Comparing methods with experiment: lattice constant a

ErRhIn5 (P4/mmm). Calculations give 4.58 Å with GGA-PBEsol. In the lab it is 4.585 Å (single crystal, single-crystal X-ray diffraction).

LiMnInF6 (P321). Calculations give 9.172 Å with PBE+U. In the lab it is 8.847 Å.

Li2ThN2 (P-3). Calculations give 6.408 Å with r²SCAN. In the lab it is 6.398 Å (diffraction) and 6.388 Å.

NbS2 (P63/mmc). Calculations give 3.3 Å with PBE+D3(BJ). In the lab it is 3.33 Å (X-ray diffraction), 3.31 Å (2H), 3.324 Å (hexagonal P63/mmc) and 3.32 Å (2H).